First-principles data

Formula, Space group, Case, Theory, Remark, Average volume per atom [Å3/atom], expt.
SrGa2As2, P63/mmc, -, DFT (r2SCAN), -, 24.4, -
In2SSe2, R3m, -, r2SCAN+D3(BJ), -, 24.4, -
Ag2ReF6, P-3m1, -, DFT (r2SCAN), -, 13.1, -
BiSbSi2O7, C2, -, hybrid DFT (HSE06), -, 13.6, -
SrAgAl3Ga3, P4mm, -, DFT (r2SCAN), -, 20.3, -
PdAg2Sn4, C2/m, -, DFT (r2SCAN), -, 22.4, -
cubic perovskite LaAlO3, -, biaxially strained by +2% in the (001) plane, DFT (r2SCAN), -, 11.1, unstrained LaAlO3 (Pm-3m): volume = 11.08 Å³/atom (diffraction)
VNi7, Fm-3m, -, DFT (r2SCAN), doubtful, 10.7, -